Calculated properties

crystal  symmetry  case  functional  remark  result  observed
orthorhombic lanthanum iron silicide LaFeSi3  Fmm2  -  PBEsol  -  lattice constant b 5.850 Å; lattice constant c 9.676 Å; density 5.597 g/cm³; mean distance from La to its 17 nearest neighbours 3.177 Å  -
monoclinic strontium calcium gold silicide Sr2CaAu3Si6  C2/m  -  PBEsol  doubtful  lattice constant b 12.47 Å  -
orthorhombic gold indium antimonide AuInSb2  Pmm2  -  PBEsol  doubtful  lattice constant b 3.823 Å; lattice constant c 7.741 Å  -
monoclinic Sr2HgO2Cl2  C2/m  -  r²SCAN  -  lattice constant b 3.974 Å; lattice constant c 7.666 Å; density 5.140 g/cm³; mean distance to the nearest neighbour 2.436 Å; β of the conventional cell 121.6 °  -
monoclinic gold(III) phosphate  C2/c  -  r²SCAN  doubtful: two programs disagree under PBEsol  lattice constant b 5.745 Å  -
HOF  P212121  -  HSE06+D3  -  lattice constant b 4.802 Å; density 1.984 g/cm³; mean distance to the nearest neighbour 1.134 Å  -
orthorhombic indium tin fluoride InSnF5  Immm  +1.5% biaxial strain in the (001) plane  r²SCAN  doubtful: two programs disagree under PBEsol  lattice constant b 7.785 Å  -
monoclinic SnPbHgO2Cl2  Cm  -  PBEsol  -  lattice constant b 3.834 Å; lattice constant c 8.030 Å; density 7.040 g/cm³; mean distance to the nearest neighbour 2.389 Å; β of the conventional cell 125.4 °  -
monoclinic AsOF  P21  -  rVV10  -  lattice constant b 4.503 Å; lattice constant c 5.541 Å; density 3.674 g/cm³; mean distance to the nearest neighbour 1.823 Å; mean distance from As to its 3 nearest neighbours 1.836 Å  -
C2H6Zn  P21/c  at 2 GPa  HSE06+D3  doubtful: two programs disagree under rVV10  lattice constant b 6.599 Å  C2H6Zn (P21/c): b = 7.497 Å (single crystal, 150 K, single-crystal X-ray diffraction, on the paper's own axes)
orthorhombic Li3NbSe2Te2  Cmm2  -  r²SCAN  doubtful: two programs disagree under PBEsol  lattice constant b 9.450 Å; lattice constant c 6.445 Å  -
monoclinic GeTiO4  Cc  -  r²SCAN  doubtful  lattice constant b 9.557 Å  -
triclinic H3BOF4  P-1  -  r2SCAN+D3(BJ)  -  lattice constant b 5.943 Å; lattice constant c 6.200 Å; density 2.211 g/cm³; mean distance to the nearest neighbour 1.218 Å; shortest distance from F to its first shell of neighbours 1.373 Å; longest distance from F to its first shell of neighbours 1.611 Å  a = 4.758, b = 6.047, c = 6.352 Å (on the paper's own axes)
C2ClNO  P-1  at 1.5 GPa  r2SCAN+D3(BJ)  -  lattice constant b 6.437 Å; lattice constant c 6.634 Å; density 1.950 g/cm³; mean distance to the nearest neighbour 1.283 Å; shortest distance from Cl to its first shell of neighbours 1.727 Å; longest distance from Cl to its first shell of neighbours 1.727 Å  -
orthorhombic germania  Ima2  -1% uniaxial strain along [100]  r²SCAN  -  lattice constant b 8.428 Å; lattice constant c 5.096 Å; density 3.001 g/cm³; mean transverse strain 0.739 %  unstrained GeO2 (amorphous): density 3.629 g/cm³
B5N4P  Imm2  -  r²SCAN  doubtful: two programs disagree under PBEsol  lattice constant b 13.60 Å; mean distance from the P site to its 4 nearest neighbours 1.844 Å  -
monoclinic rubidium vanadium iodide RbVI6  C2/m  -  PBEsol  doubtful  lattice constant b 7.179 Å  -
orthorhombic strontium iron oxide Sr2Fe3O5  Cmmm  -  r²SCAN  doubtful: two programs disagree under PBEsol  lattice constant b 19.70 Å  -
orthorhombic PbSi4C  Imm2  -  r²SCAN  -  lattice constant b 3.889 Å; density 4.766 g/cm³; mean distance to the nearest neighbour 2.206 Å  -
orthorhombic BeHF  I212121  -3% biaxial strain in the (100) plane  r²SCAN  -  lattice constant b 4.375 Å; lattice constant c 6.595 Å; density 1.643 g/cm³; mean distance to the nearest neighbour 1.470 Å; shortest distance from F to its first shell of neighbours 1.542 Å; longest distance from F to its first shell of neighbours 1.542 Å  -